DFT results

DFT-PBEsol predicts that trigonal Sn<sub>2</sub>GeSTe<sub>2</sub> [#156] has a mean atomic volume of 26.8 Å³ per atom.
DFT-PBEsol predicts that tetragonal RhAl<sub>3</sub> [#123] has a mean atomic volume of 15.0 Å³ per atom.
SevenNet-l3i5 (machine-learned potential) predicts that monoclinic ordered CdS<sub>0.25</sub>Se<sub>0.75</sub> [#8] has a mean atomic volume of 29.0 Å³ per atom.
PBE+D3(BJ) gives monoclinic TaSe<sub>2</sub> [#12] a mean atomic volume of 20.9 Å³ per atom. In the lab, TaSe2 (P63/mmc) shows a volume of 21.75 Å³/atom (diffraction).
r2SCAN+rVV10 predicts that orthorhombic Mo<sub>2</sub>Si<sub>3</sub>C<sub>5</sub> [#44] has a mean atomic volume of 11.4 Å³ per atom.
PBE+D3(BJ) predicts that rhombohedral SbGaSe<sub>2</sub>Te [#160] has a mean atomic volume of 25.1 Å³ per atom.
DFT (r2SCAN) predicts that tetragonal KNa<sub>3</sub>In<sub>4</sub>Te<sub>8</sub> [#89] has a mean atomic volume of 32.7 Å³ per atom.
PET-OMat-S (machine-learned potential) gives hexagonal CrSi<sub>2</sub> a mean atomic volume of 11.9 Å³ per atom. In the lab, it shows a volume of 12.02 Å³/atom (diffraction).